Computed values

Crystal, Space group, System, experiment, Functional, Remark, Result
ordered In0.4Ga0.6P0.4Sb0.6, Cm, "neutral vacant phosphorus site (Va_P) (next to 3 Ga and 1 In), 30-atom cell, μi = μi(pure element)", -, OFR2, doubtful: it includes the strain energy of another functional's geometry, defect formation energy 2.37 eV
AgInS2, C2/m, -, AgInS2 (R-3m): volume = 19.76 Å³/atom (diffraction), DFT (PBEsol), -, volume 23.6 Å³ per atom
Al3Ge2MnY3, P-62m, -, -, DFT (PBEsol), not the ground state, bulk modulus 94 GPa
CoCu3Ni3, R3m, "(11-20) surface, thickness t = 6.2 Å", -, GAM, -, density of states within about 0.2 eV of the Fermi level 1.138 states/eV per atom; spin polarisation near the Fermi level -75.25 %; largest spin moment on one atom 1.949 μB
Ca2Zn3Ga4Si, P-4m2, -, -, r2SCAN+SOC, -, density of states within about 0.4 eV of the Fermi level 0.229 states/eV per atom
Br2CoO3Sb2, P-1, "atomically thin sheet, number of layers: 1", -, HISS, not the ground state, net moment 0.38 μB per atom
ordered ZnIn0.5Al1.5O4, R-3m, "neutral vacant oxygen site (Va_O) (next to 3 Al and 1 Zn), 28-atom simulation cell", -, DD-PBE0, -, computed widest gap near the Fermi level 3.261 eV; computed gap between filled and empty levels 3.261 eV
Pb5S5SeSn, Pm, "neutral vacant sulfur site (Va_S) (site 3 of 5), 24-atom cell, μi = μi(pure element)", -, r2SCAN+rVV10, -, defect formation energy 2.50 eV
AlCuPt, P-3m1, "(11-20) surface, thickness t = 6.4 Å", -, HSE06 hybrid DFT, -, work function 4.91 eV
Cs2PoAt6, Fm-3m, "Al substituting for Po, 1 in 4", -, DFT (PBEsol), -, substitution energy -0.56 eV
Ni3Zn2Zr, P-3m1, "(10-10) surface, thickness t = 7.2 Å", -, HSE06 hybrid DFT, -, density of states within about 0.2 eV of the Fermi level 0.359 states/eV per atom
BeGeN2, I-42d, "(110) surface, thickness t = 8.9 Å", "bulk BeGeN2 (Pmc21): band gap = 4.9 eV (powder, diffuse reflectance)", HSE12, -, computed smallest direct gap 3.881 eV
ScTlGeBr6, P312, -, -, HSE06 hybrid DFT, -, computed band gap 3.69 eV
ordered PbS0.2Se0.4Te0.4, C2/m, "neutral vacant tellurium site (Va_Te), 30-atom simulation cell", -, HSE06 hybrid DFT, -, computed widest gap near the Fermi level 0.489 eV; computed gap between filled and empty levels 0.375 eV
TiAuAl, I4mm, "Pb substituting for Al, 1 in 9", -, OFR2, -, density of states within about 0.4 eV of the Fermi level 0.584 states/eV per atom
V2WFe, Fm-3m, "(110) surface, 8.3 Å film", -, r2SCAN+rVV10, "doubtful: a missing or small moment may come from starting with too little spin, or none", surface energy 3.50 J/m²